First-principles data

Q: What does DFT-LDA give for ordered Hf0.75Zr0.25O2 (R-3m) (at p = 15 GPa)?
A: The calculated min. direct gap is 3.705 eV.

Q: What does DFT (PBEsol) give for Mn2CoMg (F-43m) (lattice fixed to that of Mn2CoAl) (remark: doubtful)?
A: The mean density of states in a window of roughly ±0.2 eV centred on EF is 1.138 states/eV per atom, the avg. Fermi velocity vF is 1.452 10⁵ m/s, the spin polarization P close to the Fermi level is 86.87 % and the largest local magnetic moment (spin contribution) is 2.298 μB.

Q: What does r2SCAN meta-GGA give for Ga2TeS (R3m)?
A: The conduction-band effective mass is 0.22 m₀.

Q: What does r2SCAN meta-GGA give for LaIrGa2 (Cmcm)?
A: The lattice parameter a is 4.340 Å, the unit-cell edge length b is 18.10 Å, the lattice parameter c is 4.260 Å, the ρ is 9.339 g/cm3 and the average nearest-neighbor distance is 2.696 Å.

Task: estimate the rev-vdW-DF2 result for MoSe3 (Pnma).
Answer: ρ 5.350 g/cm3, average nearest-neighbor distance 2.359 Å, lattice parameter a 13.21 Å, unit-cell edge length b 4.753 Å, lattice parameter c 6.580 Å and mean radius of the first coordination shell around the selenium site 2.429 Å

Q: What does PBEsol+DMFT give for NiCN2 (P63/mmc) (lattice fixed to that of PbCN2)?
A: The calculated band-gap energy is 0.00 eV.

Task: estimate the HSE06 hybrid DFT result for LiAlSiGeO6 (P2) (+1% biaxial strain in the (010) plane).
Answer: calculated min. direct gap 6.439 eV, directional harmonic mean hole mass ⟨1/mh*⟩⁻¹ 2.422 m₀, total energy per atom referenced to zero strain 0.966 meV per atom and mean in-plane stress (negative in compression) 1.222 GPa

Q: What does PET-OMat-S (machine-learned potential) give for ordered CuIn0.5Al0.5Se2 (Aem2)?
A: The speed of sound (shear waves, polycrystal) is 2.102 km s⁻¹ and the elastic Debye temperature θD is 243.6 K.

Q: What does r2SCAN meta-GGA give for IrGa2O6 (Pnnm) (uniaxial strain ε = -2% along [100])?
A: The lattice parameter a is 4.411 Å, the unit-cell edge length b is 5.177 Å, the lattice parameter c is 8.408 Å, the ρ is 7.398 g/cm3, the average nearest-neighbor distance is 1.933 Å and the shortest Ir–neighbor distance in the first coordination shell is 1.924 Å.

Task: estimate the rVV10 result for C8H6BrN3O2 (P-1).
Answer: lowest optical-branch frequency at the BZ center (negative for an imaginary mode) 43.06 1/cm

Q: What does DFT (PBEsol) give for CsNa2OCl (P4/mbm)?
A: The conduction-band effective mass is 0.35 m₀.

Q: What does MS-B86bl give for TiRh7 (Fm-3m) (-2% biaxial strain in the (110) plane) (remark: doubtful: the k-mesh, or the interpolation on it, may be too coarse)?
A: The mean density of states in a window of roughly ±0.2 eV centred on EF is 0.797 states/eV per atom.

Q: What does r2SCAN meta-GGA give for TiIrCuIn (F-43m) (+1.6% biaxial strain in the (111) plane, other dimensions held)?
A: The calculated band-gap energy is 0.00 eV.

Q: What does PBEsol+D3(BJ) give for wurtzite AlN (P63mc) (+3% shear strain between [1-100] and [11-20])?
A: The total energy per atom referenced to zero strain is 3.471 meV per atom and the shear stress is 3.580 GPa.

Q: What does OFR2 give for Fe2Pd5Ni2Si (P4/mmm)?
A: The formation enthalpy is -0.05 eV atom⁻¹.

Q: What does SevenNet-0 (machine-learned potential) give for BaSrAg2BiSb (Imm2)?
A: The mean atomic volume is 32.0 Å³/atom.

Task: estimate the DFT (PBEsol) result for La4CuO7 (C2/m) (at p = 20 GPa).
Answer: mean atomic volume 13.1 Å³/atom

Q: What does DFT-LDA give for Ga2Al4P5As (Cm) ((001)-plane biaxial strain: +3%, cell clamped out of plane)?
A: The directional harmonic mean hole mass ⟨1/mh*⟩⁻¹ is 0.264 m₀.

Task: estimate the r2SCAN meta-GGA result for MnBeSeTe (P3m1).
Answer: calculated band-gap energy 0.28 eV

Q: What does DSH give for Ga2F3 (C2/m)?
A: The optical absorption threshold at 10 per micron is 4.646 eV, the optical reflectivity at a wavelength of 589 nm is 10.20 %, the refractive index at 589 nm is 1.938, the Im(ñ) at 589 nm is 0.000, the refractive index at 193 nm is 1.451 and the Im(ñ) at 193 nm is 1.683.

Task: estimate the rVV10 result for XeF4 (I4/m) (at p = 4 GPa).
Answer: calculated band-gap energy 2.69 eV

Task: estimate the r2SCAN meta-GGA result for Y4SnPTe2 (Cmmm) (P2/m ordering, 62% unlike pairs).
Answer: ρ 5.682 g/cm3 and average nearest-neighbor distance 2.977 Å

Task: estimate the rev-vdW-DF2 result for TiCo (Pm-3m) (ε_biax = +1% in the (110) plane).
Answer: mean density of states in a window of roughly ±0.2 eV centred on EF 1.223 states/eV per atom, avg. Fermi velocity vF 3.142 10⁵ m/s, spin polarization P close to the Fermi level 6.55 % and largest local magnetic moment (spin contribution) 0.671 μB

Q: What does r2SCAN meta-GGA give for ScSF (P4/nmm)?
A: The c33 is 207.2 GPa, the c44 is 59.13 GPa, the Poisson's ratio (Voigt–Reuss–Hill average) is 0.284, the isotropic aggregate VP is 7.428 km s⁻¹, the speed of sound (shear waves, polycrystal) is 4.079 km s⁻¹ and the elastic Debye temperature θD is 565.2 K.

Q: What does PET-OMat-S (machine-learned potential) give for LiCrTe2 (P-3m1)?
A: The mean atomic volume is 23.3 Å³/atom.

Task: estimate the r2SCAN meta-GGA result for ordered In0.2Al0.8N (Imm2).
Answer: calculated min. direct gap 2.706 eV
When In0.2Al0.8N (alloy, P63mc) is measured, the band gap is 4.44 eV (film, in the basal plane, 300 K, spectroscopic ellipsometry).

Task: estimate the GW (G0W0 from r²SCAN) result for ordered Cd0.125Hg0.375Mg0.5S0.25Se0.75 (Cm) (uniaxial strain ε = +1% along [010]).
Answer: calculated band-gap energy 1.07 eV

Q: What does vdW-DF2 give for sudovikovite (PtSe2) (remark: doubtful: it includes the strain energy of another functional's geometry)?
A: The formation enthalpy is -0.17 eV atom⁻¹.

Q: What does rVV10 give for cytosine monohydrate (C4H7N3O2)?
A: The directional harmonic mean hole mass ⟨1/mh*⟩⁻¹ is 4.411 m₀.

Task: estimate the EAM (force field) result for Pd3Ni5 (P4/mmm).
Answer: mean atomic volume 12.6 Å³/atom

Task: estimate the DFT (PBEsol) result for MnS (Fm-3m) (remark: not the ground state).
Answer: bulk modulus 61 GPa
Measurements on it find a bulk modulus of 72 GPa (alabandite, powder, isothermal, static compression).

Task: estimate the HSE06 hybrid DFT result for LiAlSnPbO6 (R3).
Answer: calculated min. direct gap 2.880 eV